Computed values

According to DFT (r2SCAN), Ta₄IrZn₃ (space group Pmmm, No. 47) has a N(E) within ~0.2 eV of EF of 0.448 states/eV per atom. At the SCAN+rVV10 level, Au3Ga (space group Immm) (remark: doubtful: it includes the strain energy of another functional's geometry) shows a formation enthalpy of -0.1 eV/atom. At the rSCAN level, Ir₂RhS₈ (space group P-1, No. 2) shows a calculated energy gap of 0.0 eV. At the DD-r²SCANH level, CsPb₂F₅ (space group I4/mmm, No. 139) shows a calculated minimum direct band gap of 6.266 eV. At the DFT (LDA) level, TaV6 (space group I4/mmm) (on the lattice of TaNb6) shows a N(E) within ~0.2 eV of EF of 2.306 states/eV per atom. At the HSE12 level, MgMnF₆ (space group Fm-3m, No. 225) (collinear uudd ordering) shows a maximum site-projected spin moment of 2.521 μ_B. At the hybrid DFT (HSE06) level, Hf₂TiCrN₄ (space group Pmm2, No. 25) ((100) plane strained biaxially by +0.8%) shows a net magnetization of 0.4 μB/atom. According to optB88-vdW, Sc₂Pt₆B (space group Fm-3m, No. 225) has a formation enthalpy of -1.0 eV/atom. According to DFT (r2SCAN), CsMnFeO₆ (space group P312, No. 149) has a V/N of 15 Å³/atom. According to r²SCAN+D3(BJ), SbSeI (space group Pnma) (+1.5% biaxial strain in the (001) plane) has a longest center-to-vertex distance in the Se coordination polyhedron of 2.819 Å and an out-of-plane strain ε⊥ for the (001) orientation of -1.296 %. At the DFT (r2SCAN) level, Ti₃W₃CN₅ (space group P3m1, No. 156) shows a formation enthalpy of -0.9 eV/atom. According to DFT-PBEsol, Pb2ZrTaO6 (space group Fm-3m) has a formation enthalpy of -2.3 eV/atom. At the PBE+U level, CoTi2VO6 (space group R3) shows a lattice parameter a of 5.123 Å and a c of 14.21 Å. According to r²SCAN+rVV10, AlBiSe (space group P2₁/m, No. 11) (remark: doubtful: it includes the strain energy of another functional's geometry) has a formation enthalpy of -0.5 eV/atom. At the rev-vdW-DF2 level, tetrabromosilane (SiBr₄) (space group I-43m, No. 217) (remark: doubtful: two programs disagree under rev-vdW-DF2) shows a V/N of 38 Å³/atom. Experiment gives SiBr4 (P21/c) a volume of 33.91 Å³/atom (147 K, diffraction). At the hybrid DFT (HSE06) level, Cd5HgS3TeSe2 (space group Cm) (-1.6% biaxial strain in the (001) plane) shows a lattice parameter a of 15.67 Å, a cell length b of 4.246 Å, a c of 10.43 Å, a D_calc of 5.676 g/cm3, an average nearest-neighbor distance ⟨dNN⟩ of 2.588 Å and a min. Hg–1NN distance of 2.568 Å. According to DFT-PBEsol, LaYTa2O8 (space group P2) (+2.4% shear strain between [010] and [001]) has an energy difference ΔE with respect to the unstrained lattice of 1.465 meV per atom and a shear stress σs of 1.520 GPa. At the rev-vdW-DF2 level, C₇H₈Cl₂O₄ (space group C2, No. 5) (remark: doubtful) shows a harmonic mean of the directional hole effective masses of 8.110 m_0. According to SevenNet-0 (machine-learned potential), CaLaPTe (space group R3m, No. 160) has a formation enthalpy of -1.6 eV/atom. According to OFR2, TiPdS₂ (space group P-6m2, No. 187) has a N(E) within ~0.2 eV of EF of 0.829 states/eV per atom and a Fermi velocity averaged over the Fermi surface of 2.485 10⁵ m/s. At the PET-MAD-S 1.6 (machine-learned potential) level, Al₂SnN (space group P6₃/mmc, No. 194) (remark: doubtful: it relaxed to a cell whose proportions differ from the given one's by over 8%) shows a lowest q = 0 optical phonon frequency ν_opt (minus sign if imaginary) of 27.43 cm^-1. According to HSE06@PBE, BaPbSn2O6 (space group Pmm2) (-1.5% biaxial strain in the (010) plane) has a calculated minimum direct band gap of 3.676 eV. According to OFR2, InAsS₂ (space group R-3m, No. 166) has a N(E) within ~0.2 eV of EF of 0.198 states/eV per atom and a Fermi velocity averaged over the Fermi surface of 7.630 10⁵ m/s. At the optB88-vdW level, NbReS4 (space group R3m) (remark: doubtful: it includes the strain energy of another functional's geometry) shows a formation enthalpy of -0.9 eV/atom.